When In2PAs (space group Pmm2, no. 25) is calculated with PBE+D3 (remark: doubtful: it includes the strain energy of another functional's geometry), the relative energy E_rel (reference: I-42d ordering) is 5.426 meV atom⁻¹. We ran r²SCAN on ScInN2 (space group P4/mmm, no. 123) (uniaxially strained by +0.5% along [001]) and found that its computed lowest direct bandgap is 1.294 eV. We ran r²SCAN on gallium(II) sulfide (space group F-43m, no. 216) (remark: doubtful: it includes the strain energy of another functional's geometry) and found that its ΔE (vs. R-3m phase) is 557.9 meV atom⁻¹. We ran PBEsol on Ga5PAs4 (space group I-4m2, no. 119) and found that its computed lowest direct bandgap is 0.390 eV. As measured, GaP0.2As0.8 (alloy, F-43m) has a band gap of 1.67 eV (polycrystal, 1e+17 carriers per cm³, 300 K, direct, electroreflectance). We ran PBE+D3(BJ) on orthorhombic silicon disulfide (space group Ibam, no. 72) (at a pressure of 2 GPa) and found that its maximum first-shell bond length around silicon is 2.131 Å and its volume change is -9.934 %. When Na2MgZnAs2 (space group P-4m2) is calculated with PET-MAD-S 1.6 (machine-learned potential), the formation enthalpy is -0.7 eV per atom. We ran PBEsol on In3Sn (space group Cm, no. 8) and found that its lowest zone-center optical phonon frequency (negative if imaginary) is 34.80 cm⁻¹. We ran PBEsol on PZT 50/50 (space group P4mm, no. 99) and found that its cell length a is 3.989 Å, its c is 8.438 Å, its D_calc is 8.034 g/cm^3, its average nearest-neighbor distance is 2.062 Å, its minimum first-shell coordination distance d_min of Ti is 1.769 Å and its maximum first-shell bond length around titanium is 1.769 Å. When Ca2LaCP (space group P4mm, no. 99) (+0.75% (001) biaxial strain) is calculated with WC, the D(E) averaged from about 0.2 eV below to about 0.2 eV above E_F is 0.101 states/eV per atom. We ran PBEsol on cubic strontium stannate (at a pressure of 8 GPa) (remark: doubtful) and found that its hole effective mass (harmonic mean over directions) is 0.957 m_e. When Sc4InAl2GaN8 (space group P2/m, no. 10) (uniaxially strained by -1% along [010]) is calculated with r2SCAN+rVV10, the hole effective mass (harmonic mean over directions) is 0.321 m_e. When niobium (at a pressure of 15 GPa) is calculated with PBEsol, the D(E) averaged from about 0.2 eV below to about 0.2 eV above E_F is 1.378 states/eV per atom, the average Fermi velocity is 6.073 10⁵ m/s and the m.p. is 3263 K. Experiment gives Nb (Im-3m) at ambient pressure a melting point of 2740 K. When Lu2ErFe (space group Pnma) is calculated with PBE, the cell length a is 6.968 Å, the b is 8.916 Å and the c is 6.122 Å. We ran PBE on Fe4PtNi5 (space group P2/m, no. 10) and found that its D(E) averaged from about 0.2 eV below to about 0.2 eV above E_F is 0.743 states/eV per atom, its spin polarisation near the Fermi level is -46.08 % and its largest on-site spin moment is 2.716 μ_B. We ran PBE on VHfTaC3 (space group P-3m1) (P-3m1 order with 33% unlike pairs) and found that its cell length a is 3.156 Å, its c is 15.24 Å, its D_calc is 11.28 g/cm^3 and its average nearest-neighbor distance is 2.197 Å. When Gd3WO6Br3 (space group P6_3/m, no. 176) is calculated with PBE+U, the formation enthalpy is -2.9 eV per atom. When Mo2C (space group Pbcn) is calculated with LDA, the D(E) averaged from about 0.4 eV below to about 0.4 eV above E_F is 0.552 states/eV per atom. We ran r2SCAN+D3(BJ) on NbWSSe3 (space group P3m1, no. 156) (+2% (0001) biaxial strain) and found that its cell length a is 3.414 Å, its c is 12.66 Å, its D_calc is 7.092 g/cm^3, its average nearest-neighbor distance is 2.535 Å, its minimum first-shell coordination distance d_min of Nb is 2.473 Å and its maximum first-shell bond length around niobium is 2.604 Å. We ran revTPSS on PbSiCTe (space group R3m, no. 160) (remark: doubtful: the gap is so narrow that the bands may be inverted) and found that its hole effective mass (harmonic mean over directions) is 0.333 m_e. When Cd2Zn3S4Se (space group R3m, no. 160) is calculated with SCAN, the hole effective mass (harmonic mean over directions) is 0.426 m_e. We ran PBEsol on GeSi2 (space group C2/m, no. 12) (-4.5% (001) biaxial strain) and found that its cell length a is 19.34 Å, its b is 3.724 Å, its c is 6.858 Å, its D_calc is 3.644 g/cm^3, its average nearest-neighbor distance is 2.311 Å and its minimum first-shell coordination distance d_min of Ge is 2.336 Å. When Zr3Se4Te2 (space group P-3m1) is calculated with PBE, the D(E) averaged from about 0.2 eV below to about 0.2 eV above E_F is 0.209 states/eV per atom. We ran SevenNet-l3i5 (machine-learned potential) on BaSrPbSnO6 (space group I-4) and found that its lowest zone-center optical phonon frequency (negative if imaginary) is -83.27 cm⁻¹. When high tridymite (silica) (-1% (0001) biaxial strain) is calculated with PBEsol (remark: doubtful), the hole effective mass (harmonic mean over directions) is 1.432 m_e. When CsCl-type CsI (space group Pm-3m) is calculated with PBE, the D_calc is 4.238 g/cm^3, the average nearest-neighbor distance is 4.044 Å, the cell length a is 4.669 Å and the I-site bond length averaged over the 8 nearest neighbours is 4.044 Å. Experimentally, it has a density of 4.51 g/cm³ (CsCl type) and a = 4.56 Å (CsCl type (B2), 298 K). When Nb3WO8 (space group Immm, no. 71) is calculated with PBE, the D(E) averaged from about 0.4 eV below to about 0.4 eV above E_F is 0.452 states/eV per atom. When Cd2ZnTe3 (space group I-4m2) (-1% uniaxial strain along [001]) is calculated with HSE06@PBE, the computed VBM–CBM gap is 1.6 eV. When rock-salt LaSb (space group Fm-3m) is calculated with PBE, the atomic volume is 35 Å^3/atom. Experiment gives LaSb (Fm-3m) a volume of 34.35 Å³/atom (diffraction). We ran rev-vdW-DF2 on TlInGeCl3I3 (space group R3m) (-1% biaxial strain in the (0001) plane) and found that its atomic volume is 32 Å^3/atom. We ran PBE on Hg2SSe (space group R-3m, no. 166) (remark: without LO-TO splitting) and found that its highest optical phonon frequency at Γ is 171 cm⁻¹. We ran PBEsol on PbMo5Ge6 (space group P3m1, no. 156) and found that its D(E) averaged from about 0.4 eV below to about 0.4 eV above E_F is 0.610 states/eV per atom. When Gd2AuSn4 (space group P-4m2) is calculated with SevenNet-0 (machine-learned potential), the c11 is 68.22 GPa, the c12 is 74.18 GPa, the c13 is 49.84 GPa, the c33 is 65.56 GPa and the c44 is -2.89 GPa.